Crystal; Symmetry; System; experiment; Theory; Remark; Result
antifluorite K2Se; Fm-3m; at 1 GPa; -; PET-OMAD-S+D3(BJ) (machine-learned potential); -; "lattice thermal conductivity at 300 K, averaged over x, y and z 4.409 W/(m·K); mean κ_lat of the monoisotopic crystal at T = 300 K 4.462 W/(m·K)"
CuAu-ordered Ga0.5Al0.5As; P-4m2; +0.8% [001] uniaxial strain; -; AM05; doubtful; electron effective mass m* 0.08 mₑ
La2O2Te; I4/mmm; under biaxial strain of +4.5% in the (001) plane; -; HSE06@PBE; -; calculated min. direct gap 3.235 eV
SrPb3Se4; Pm-3m; -; -; PBE; -; Debye temperature from elastic constants 202.7 K
Ga3P2Sb; I-4m2; -; Ga3P2Sb (alloy, F-43m): band gap = 1.7 eV (film, spectroscopic ellipsometry); HSE06; -; calculated min. direct gap 1.278 eV
Be; P63/mmc; -; -; optB88-vdW; -; "density of states N(E) averaged over approximately EF ± 0.2 eV 0.059 states/eV per atom; Drude ħω_p (rms average over x, y and z) 5.593 eV; basal-plane Drude plasma energy ħω_p 5.993 eV; intraband plasma energy for polarisation parallel to the c axis 4.690 eV; mean ρ0 × λ over crystal directions 19.74 10⁻¹⁶ Ω m²; ρ0λ within the basal plane 17.68 10⁻¹⁶ Ω m²"
Al5ZrTaTi; P4/mmm; -; -; rSCAN; -; density of states N(E) averaged over approximately EF ± 0.2 eV 0.386 states/eV per atom
Heusler Pd2LiGe; -; -2% [001] uniaxial strain; -; PET-MAD-S 1.6 (machine-learned potential); without LO-TO splitting; highest-frequency Γ mode without LO–TO splitting 398 cm-1
Mo2Zr2CN; I-4m2; -; -; r2SCAN; -; minimum optical phonon frequency ω_min at the Γ point (imaginary modes negative) 114.7 cm-1
CaAl2Si2-type BaMg2As2; P-3m1; -; -; PET-MAD-S 1.6+D3(BJ) (machine-learned potential); -; volume 27 Å³ per atom
CsCl; F-43m; -; CsCl (CsCl type, Pm-3m): band gap = 8.3 eV (mostly low-temperature values); GW (G0W0@PBE); -; calculated bandgap energy 7.2 eV
cubic BAs; F-43m; under biaxial strain of +2.25% in the (001) plane; unstrained BAs (F-43m): volume = 13.63 Å³/atom (diffraction); PBE; -; volume 14 Å³ per atom
CsCl-type ZnY; -; -; resistivity = 30 μΩ cm (β' (ordered beta-brass type), single crystal, 298 K, approximate value); PBEsol; doubtful; ρ(300 K) 65 μΩ cm
B19 IrMo; Pmma; -; a = 4.429, b = 2.752, c = 4.804 Å (polycrystal, X-ray powder diffraction, on the paper's own axes); PBEsol; -; "unit cell dimension a 4.409 Å; unit cell dimension b 2.745 Å; lattice parameter c 4.797 Å; theoretical density 16.48 g/cm³; average distance from each atom to its closest neighbor 2.701 Å"
HgZnSSe; P3m1; -; -; PBEsol; -; volume 24 Å³ per atom
antifluorite SnMg2; Fm-3m; +3% equibiaxial strain in (001), other strain components zero; -; PET-MAD-S 1.6 (machine-learned potential); -; minimum optical phonon frequency ω_min at the Γ point (imaginary modes negative) 166.0 cm-1